* cubic inverse perovskite Ca3GeO, under biaxial strain of +2% in the (001) plane: r2SCAN meta-GGA (remark: doubtful: the gap is so narrow that the bands may be crossed or inverted) theoretical bandgap energy 0.08 eV [expt.: Ca3GeO (Imma): optical gap = 0.8 eV (from a Tauc plot for a direct gap, at room temperature, by diffuse reflectance, on a pressed powder)]
* BaSrNH [Cm], +2% biaxial strain in the (010) plane: HSE06@PBE theoretical bandgap energy 2.81 eV
* FrRb2NbTe4 [I-42m]: DSH theoretical bandgap energy 2.56 eV
* RuPtRhAl [F-43m]: HSE06 hybrid DFT theoretical bandgap energy 0.00 eV
* BaMn2F6 [P-31m]: DSH theoretical bandgap energy 8.64 eV
* Co2Pt2Ni3 [C2/m], +1.6% uniaxial strain along [010]: HSE03 theoretical bandgap energy 0.00 eV
* ordered Sc0.6In0.4N [Immm], under biaxial strain of +3% in the (100) plane: LDA (VWN) theoretical bandgap energy 0.70 eV
* La5Ag4Cd [P4/mmm], -1% biaxial strain in the (001) plane: r2SCAN meta-GGA theoretical bandgap energy 0.00 eV
* Sc4Ir3 [R-3m]: HSE06 hybrid DFT theoretical bandgap energy 0.00 eV
* C12H12N2Te2 [P-1], at a pressure of 4 GPa: HISS theoretical bandgap energy 2.01 eV
* C2H6Cd [P21/c]: r2SCAN+D4+SOC theoretical bandgap energy 4.13 eV
* CaAg6Sn2 [P4/mmm]: r2SCAN+SOC theoretical bandgap energy 0.00 eV